Formula; Space group; System; Theory; Remark; Calculated band gap [eV]; experiment
ZnNiAgSr; R3m; in the SrIrNiZn lattice; HISS+SOC; -; 0.00; -
WGe₂; I4/mmm; uniaxial strain ε = +0.5% along [110]; SCAN; -; 0.00; -
GaRhRuHf; F-43m; (001) biaxial strain, ε = +4.5%; r²SCAN; -; 0.00; -
IrTiP; P-62m; -; LDA; -; 0.00; -
CdZn4S2Te3; Cm; -; GGA-PBEsol; -; 0.91; -
Ni₂CuSi; P4/mmm; -; HSE; -; 0.00; -
BeCdSSe; Pmn2₁; -; LDA; -; 1.73; -
AlAgMg₂Se₄; I-42m; (001) in-plane biaxial strain of +2.4%, no out-of-plane cell relaxation; HSE; -; 2.64; -
Mo2N; R-3m; at 2 GPa; HISS; -; 0.00; Mo2N (phase not stated) at ambient pressure: band gap 0 eV (a metal, no gap)
Ga3AsBi2; I-4m2; on the lattice of Ga3AsSb2; optB88-vdW; -; 0.00; -
TaW2Ti; C2/m; -; r2SCAN+rVV10+SOC; -; 0.00; -
Zn₃Pb₂S₂Te₃; R3m; -; PBE0+SOC; -; 1.30; -
ordered Cs₃Au₂Br₀.₅Cl₀.₅; I4/mmm; -; GW (G0W0@r2SCAN); -; 3.18; -
CsAsN₂; Fd-3m; -; HSE; -; 1.51; -
SrBrI; P4/nmm; -; TASK; -; 5.69; SrBrI (Pnma): optical gap 5.7 eV (78 K)
MnBaAs; P4/nmm; in the BaMnP lattice; GGA-PBEsol; -; 0.00; -
CdScLaZn; I-4m2; in the MgLaScCd lattice; HSE; -; 0.00; -
Ga₂BaSe₄; I4/m; -; r²SCAN; -; 2.57; -
Heusler SnRu₂Zr; -; -; MS-PBEl; doubtful: the gap is so narrow that the bands may be crossed or inverted; 0.13; -
InGaPSb; P3m1; +6.75% shear strain between [0001] and [1-100]; HISS; -; 0.90; -
Ca₂RbCl₅; Immm; 4.5 GPa; ωB97X; -; 11.39; -
Zn4SSe2Te; I-42m; -; HLE17; -; 2.21; -
AgLaCaSe₃; P2₁/m; in the CaLaAgTe₃ lattice; HISS+SOC; -; 2.30; -
Cd₆Te₅Se; Cm; -; HISS; -; 1.70; -
MgAs₂O₆; C2/m; in the MgV₂O₆ lattice; HSE12s+SOC; -; 4.56; -
TlNa₂AsSe₄; I-42m; -; DD-RSH-CAM; -; 2.70; -
Hf4GaP; I422; -; GGA-PBEsol; -; 0.00; -
MgZn2O3; I4/mmm; -; r²SCAN; -; 2.23; MgZn2O3 (alloy, P63mc): band gap 3.99 eV (film, optical transmission)
In₂TlCsI₄; P2/m; uniaxial strain ε = -1% along [010]; SCAN0; -; 3.46; -
Sc₅LuN₆; P-3m1; -; HSE12s+SOC; -; 1.01; -
CsSrBiBr6; P312; +1.6% biaxial strain in the (11-20) plane, other dimensions held; HSE; -; 4.51; -
CuHfSi₂; P4/nmm; (001) biaxial strain, ε = +1.2%; HSE; -; 0.00; -